First-principles data

optB86b-vdW run on TaGe₂ (P4/nmm) finished: DOS within ~0.2 eV of EF = 0.389 states/eV per atom, energy per atom referenced to the P6222 structure = 93.27 meV/atom
r2SCAN+D3(BJ) run on WMo₂S₄Se₂ (P6̄m2) finished: E_f = -0.9 eV/atom
evGW@r2SCAN run on Ruddlesden–Popper K₃Cd₂F₇ finished: energy at which optical absorption first reaches 10 per micrometre = 10.20 eV, reflectance R at λ = 589 nm = 2.224 %, n at 589 nm = 1.351, Im(ñ) at 589 nm = 0.000, n at 193 nm = 1.398, Im(ñ) at 193 nm = 0.000
BEEF-vdW run on KCoC₄O₄ (I4̄) (remark: doubtful: it includes the strain energy of another functional's geometry) finished: E_f = -0.9 eV/atom
r²SCAN run on PtAuO₂ (P2/m) finished: DOS within ~0.2 eV of EF = 0.343 states/eV per atom
DFT-LDA run on TaMoS2Se2, sheet (remark: doubtful) finished: E_vac − EF = 6.1 eV
r2SCAN+rVV10 run on ThZrTiO₆ (Cm), +1.6% uniaxial deformation along [100], cell otherwise fixed (remark: doubtful) finished: conduction-band effective mass = 3.89 m0
MACE-MPA-0 (machine-learned potential) run on BaZnSi (P6₃/mmc), biaxially strained by +2.4% in the (101̄0) plane, cell otherwise fixed finished: E_strain = 9.687 meV/atom, average in-plane normal stress (+ tensile, − compressive) = 2.231 GPa
HSE run on Fe₃Cu₂ (R3̄m) (remark: not the ground state; doubtful: it includes the strain energy of another functional's geometry) finished: E_f = 0.3 eV/atom
HSEsol run on RuCo₂IrRh₂Al₆ (Fmm2) (remark: doubtful: it includes the strain energy of another functional's geometry) finished: total energy minus that of the Pmm2 configuration in which 33% of pairs are unlike = -10.06 meV/atom
r²SCAN run on V₆MoMn (Cmmm) finished: V/N = 13 Å^3/atom
r²SCAN run on IrF₄ (Fdd2) finished: V/N = 13 Å^3/atom
GGA-PBEsol run on HoPo (I4/mmm), +1% biaxial strain parallel to (001) finished: V/N = 33 Å^3/atom; vs measured: unstrained HoPo (Fm-3m): volume = 29.79 Å³/atom (diffraction)
GGA-PBEsol run on NiFe₂TiO₆ (R3) finished: bulk modulus B = 217 GPa
r2SCAN+D3(BJ) run on ordered ZrSe₁.₅Te₀.₅ (C2/m), under uniaxial strain of +0.5% in the [010] direction finished: E_strain = 0.169 meV/atom, σ (uniaxial, tension positive) = 0.482 GPa
EAM (force field) run on Ti₃Co₂Au₃ (P6̄2m) finished: lowest optical phonon frequency at Γ (imaginary shown as negative) = 43.84 cm⁻¹